First-principles data

CaPbSe₂ (calcium lead selenide) in P4/mmm
functional: PET-OMAD-S (machine-learned potential)
bulk modulus: 48 GPa

rocksalt NbC in Fm-3m, -1.2% uniaxial strain along [110]
functional: MEAM (force field)
volume: 12 Å³ per atom
measured: unstrained NbC (Fm-3m): volume 11.16 Å³/atom (diffraction)

B1 Ca1 N1 Ni1 in P4/nmm
functional: DFT-PBE
volume: 12 Å³ per atom

B3 ZnO, -1.2% uniaxial strain along [110]
functional: DFT-r2SCAN
mean electron mass: 0.18 electron masses
measured: unstrained ZnO (phase not stated): electron mass 0.24 m_e (single crystal, bare mass, above LO phonon frequency, Faraday effect)